DFT results

Calculations on a neutral indium self-interstitial (In_i) in ordered In0.625Ga0.375Se0.875S0.125 (P1) (32-atom supercell) with HSE06+D3(BJ) yield a calculated width of the largest electronic gap close to EF of 1.151 eV and a calculated electronic gap between occupied and empty levels of 0.000 eV.
Calculations on neutral oxygen at an interstitial site (O_i) in Cs2LaLuS4 (P-3m1) (32-atom supercell) with RS-DDH yield a calculated width of the largest electronic gap close to EF of 3.679 eV and a calculated electronic gap between occupied and empty levels of 3.679 eV.
With r²SCAN, we obtain for Sr substituting for Ba (9-fold site) in Ba4Hf3O10 (I4/mmm) (1 in 8) a calculated width of the largest electronic gap close to EF of 4.187 eV and a calculated electronic gap between occupied and empty levels of 4.187 eV.
With HISS, we obtain for a neutral Zr vacancy (site 3 of 3) in HfZr3O8 (Cm) (36-atom cell) (remark: doubtful) a calculated width of the largest electronic gap close to EF of 2.555 eV.
With HSE, we obtain for ordered In0.5Ga0.25Al0.25Sb (P-4m2) a calculated width of the largest electronic gap close to EF of 0.684 eV and a calculated electronic gap between occupied and empty levels of 0.684 eV.
Calculations on pyrite-type platinum dinitride with r²SCAN-L yield a calculated width of the largest electronic gap close to EF of 1.447 eV and a calculated electronic gap between occupied and empty levels of 1.447 eV.
Calculations on an indium dopant on a hafnium site (In_Hf) in HfO6RaSnSr (F-43m) (1-in-4 replacement) with HLE16 yield a calculated width of the largest electronic gap close to EF of 3.357 eV and a calculated electronic gap between occupied and empty levels of 0.000 eV.
Calculations on barium hafnium sulfide (R-3c) with HISS yield a calculated width of the largest electronic gap close to EF of 2.394 eV and a calculated electronic gap between occupied and empty levels of 2.394 eV.
With HSE06+D3(BJ), we obtain for Sn5S4Se6 (P3m1) a calculated width of the largest electronic gap close to EF of 1.160 eV and a calculated electronic gap between occupied and empty levels of 1.160 eV. When SnS0.8Se1.2 (alloy, P-3m1) is measured, the band gap is 1.53 eV (300 K, piezoreflectance).
Calculations on a cobalt dopant on a silver site (Co_Ag) in AgCNO (R-3) (16.7% Co doping) with GGA-PBEsol (remark: doubtful) yield a calculated width of the largest electronic gap close to EF of 0.718 eV.
Calculations on Pb5S5SnTe (P3m1) with r²SCAN yield a calculated width of the largest electronic gap close to EF of 0.227 eV and a calculated electronic gap between occupied and empty levels of 0.227 eV.
With DD-r²SCANH, we obtain for magnesium dicarbide (P42/mnm) a calculated width of the largest electronic gap close to EF of 4.768 eV and a calculated electronic gap between occupied and empty levels of 4.768 eV.
Calculations on a neutral aluminum-on-phosphorus antisite (Al_P) (site 3 of 6) in Al2GaIn3P6 (Pm) (24-atom supercell) with r²SCAN yield a calculated width of the largest electronic gap close to EF of 0.489 eV and a calculated electronic gap between occupied and empty levels of 0.000 eV.
Calculations on a neutral lead-site vacancy (V_Pb) (site 3 of 4) in Pb4S7Sn3 (Imm2) (28-atom supercell) with PBEsol0 yield a calculated width of the largest electronic gap close to EF of 1.278 eV and a calculated electronic gap between occupied and empty levels of 1.278 eV.
Calculations on wurtz-stannite Ag2CdS4Si with B3LYP yield a calculated width of the largest electronic gap close to EF of 2.382 eV, a calculated electronic gap between occupied and empty levels of 2.382 eV, a Hill-averaged shear modulus GH of 18.66 GPa, an E_VRH of 49.88 GPa and a Poisson's ratio (Voigt–Reuss–Hill average) of 0.337. As measured, Ag2CdS4Si (Pmn21) has a band gap of 2.56 eV (powder, diffuse reflectance).
Calculations on antifluorite Li2S (Fm-3m) with LAK yield a calculated width of the largest electronic gap close to EF of 4.284 eV and a calculated electronic gap between occupied and empty levels of 4.284 eV.
Calculations on Si substituting for Ga (site 1 of 2) in Ga2AlAs3 (C2221) (1 in 8) with GGA-PBEsol (remark: doubtful: it relaxed to a cell whose proportions differ from the given one's by over 8%) yield a calculated width of the largest electronic gap close to EF of 0.670 eV and a calculated electronic gap between occupied and empty levels of 0.000 eV.
With HISS, we obtain for an indium dopant on a tin site (In_Sn) in BrFOSn2 (C2/m) (1-in-12 replacement) (remark: doubtful: the cell isn't fully relaxed) a calculated width of the largest electronic gap close to EF of 1.811 eV, a calculated electronic gap between occupied and empty levels of 1.811 eV, a net μ_spin per cell of 1 μB and a largest local magnetic moment (spin contribution) of 0.197 μB.
With HSE06+D3, we obtain for a selenium dopant on a sulfur site (Se_S) in CdI2-type silicon(IV) sulfide (2.08% Se doping) a calculated width of the largest electronic gap close to EF of 2.160 eV and a calculated electronic gap between occupied and empty levels of 2.160 eV.
With r²SCANh, we obtain for a manganese dopant on a zinc site (Mn_Zn) in kesterite-type Cu2GeTe4Zn (1-in-4 replacement) a calculated width of the largest electronic gap close to EF of 0.568 eV, a calculated electronic gap between occupied and empty levels of 0.568 eV, a net μ_spin per cell of 5 μB and a largest local magnetic moment (spin contribution) of 4.523 μB.
With DD-r²SCANH, we obtain for a neutral phosphorus-site vacancy (V_P) in AsFr2P2 (Fmmm) (30-atom supercell) a calculated width of the largest electronic gap close to EF of 1.370 eV, a calculated electronic gap between occupied and empty levels of 1.370 eV, a net μ_spin per cell of 1 μB and a largest local magnetic moment (spin contribution) of 0.232 μB.
With GGA-PBEsol, we obtain for a niobium dopant on a silicon site (Nb_Si) in zinc orthosilicate-II (1-in-4 replacement) a calculated width of the largest electronic gap close to EF of 2.663 eV and a calculated electronic gap between occupied and empty levels of 0.000 eV. As measured, undoped Zn2SiO4 (willemite, R-3) has a band gap of 5.4 eV.
Calculations on a neutral Se vacancy in Fr4TiSe4 (I-42m) (36-atom cell) with r²SCAN yield a calculated width of the largest electronic gap close to EF of 1.820 eV and a calculated electronic gap between occupied and empty levels of 0.517 eV.
Calculations on Sn3Ge3Si2 (Pmm2) with HSE yield a calculated width of the largest electronic gap close to EF of 0.244 eV and a calculated electronic gap between occupied and empty levels of 0.244 eV.